formula	symmetry	system	functional	volume per atom [Å3/atom]	experiment
Ti3Al3C5	P63/mmc	at 5 GPa	PET-OMAD-S (machine-learned potential)	10.3	-
AlBAs2	P-6m2, No. 187	-	PBE+D3	22.5	-
HfNbO4	P-4m2, No. 115	-	GGA-PBEsol	10.5	-
RbZn4As3	P4/mmm, No. 123	+1.6% uniaxial deformation along [110]	rev-vdW-DF2	23.0	unstrained RbZn4As3 (P4/mmm): volume = 22.52 Å³/atom (200 K, diffraction)
Ti2Ge2TeO	P4mm, No. 99	-	GGA-PBE	17.0	-
VMo2CrN4	P-6m2, No. 187	-	GGA-PBEsol	8.9	-
LaAlTe3	I-4m2, No. 119	-	GGA-PBE	37.6	-
AgCu5Sn2	Pm, No. 6	-1% (010) biaxial strain	PET-MAD-S 1.6 (machine-learned potential)	14.7	-
Nb3AsP2	Cm, No. 8	ordered Cm structure with 42% unlike-atom pairs	GGA-PBEsol	16.1	-
NaAuC2N2	R-3, No. 148	-	GGA-PBE	18.5	-
Rb2Ni3S4	Fmmm, No. 69	-	GGA-PBEsol	21.6	-
Ni6WO12	R-3, No. 148	-	PBE+U	10.3	-